First-principles data

GaInAs2 under −1.5% strain by PBEsol -> energy above the binaries 20.0 meV per atom
Al2O3: α-Al2O3 with 1 O and 4 H added, in charge state +2, structure 2d8bd1 by our DFT code (PBEsol) -> energy from the start -1.69 eV
Cr³⁺:Rb2KGaCl6 by VASP and PySCF (embedded CASSCF) -> ²E level 2.373 eV, ⁴T2 absorption 1.549 eV, emission energy 1.268 eV
NaTl2F4 (space group C2/m) by r2SCAN+rVV10 -> formation energy -2.2 eV/atom
NaLi2Au (space group Fm-3m, No. 225) by r2SCAN -> formation energy -0.3 eV/atom
ThSe (space group Pm-3m, No. 221) by r2SCAN -> net magnetic moment 0.0 μB/atom
Th2COSe (space group P3m1) by r2SCAN+rVV10 -> volume 21 Å³/atom
FeAl2Te4 (space group I-4, No. 82) by r2SCAN -> net magnetic moment 0.0 μB/atom
BaAgBi (space group P63/mmc) by PBE -> density 7.37 g/cm³, energy above competing phases -83 meV/atom, cohesive energy 3.00 eV/atom, states at Fermi level 0.02 per eV per atom
Sc6F11 (space group R-3m, No. 166) by r2SCAN+rVV10 -> formation energy -3.2 eV/atom
hole in corundum In2O3 by HSE with exact exchange tuned to Koopmans' condition for each design -> self-trapping energy 0.425 eV, hopping barrier 0.154 eV, optical depth 1.62 eV, energy left once the hole has gone 0.000 eV
ZnTe containing 10^17 P atoms/cm³, grown at 700 °C and anion richness 0.4 (0 = anion-poor, 1 = anion-rich) by VASP (PBEsol) (remark: in holes, at the solubility limit) -> log10 of the doping limit per cm³ 19.78
AcRh2Ge2(103) surface (space group I4/mmm, No. 139) by r2SCAN -> surface energy 1.1 J/m2
KMgH3 (space group Pm-3m, No. 221) by HSE06 -> calculated least direct gap 5.85 eV
YBi2O4Cl (space group P4/mmm, No. 123) by DD-RSH-CAM with spin-orbit coupling -> calculated excess of the least direct gap over the band gap by DD-RSH-CAM 0.47 eV
NaBaHTe(11-21) surface (space group P-6m2, No. 187) by r2SCAN+rVV10 -> surface energy 0.5 J/m2
MgO: MgO with 3 N added, in charge state +1, structure 6f0f87 by r2SCAN -> energy from the start -0.69 eV
Rb2S (space group Pnma) by r2SCAN+rVV10 -> density 3.30 g/cm³, energy above competing phases -424 meV/atom, cohesive energy 2.81 eV/atom; vs observed: Rb2S (C1, Fm-3m): density = 2.912 g/cm³; Rb2S (Fm-3m): cohesive energy = 192 kcal/mol (298 K)
MnRuAs (space group P-62m, No. 189) by r2SCAN -> volume 15 Å³/atom; vs observed: volume = 14.76 Å³/atom (diffraction)
antifluorite Rb2O (space group Fm-3m), (110) surface by r2SCAN+rVV10 -> surface energy 0.4 J/m2
Pd2Ag3Au4 (space group C2/m, No. 12) by r2SCAN+rVV10 -> net magnetic moment 0.0 μB/atom
UFe2Si2(001) surface (space group I4/mmm, No. 139) by RPBE (remark: relaxed again to a c axis 6% shorter than its try's) -> adsorption energy of H by RPBE -0.09 eV, adsorption energy of CO by RPBE -1.26 eV, adsorption energy of H less that of CO by RPBE 1.17 eV
SnS grown in a hydrogen ambient (10^−2 bar, 350 °C, anion share 1) with Li at a doping level of 10^18.5 cm⁻³ and given a post-growth anneal at 250 °C by our DFT code (r2SCAN) (remark: hydrogen from H2 or its compound with the anion, whichever gives it the lower chemical potential; in holes, at the solubility limit) -> log10 of the doping limit per cm³ 20.27
ZrAsTe(011) surface (space group Immm, No. 71) by r2SCAN+rVV10 -> work function 5.1 eV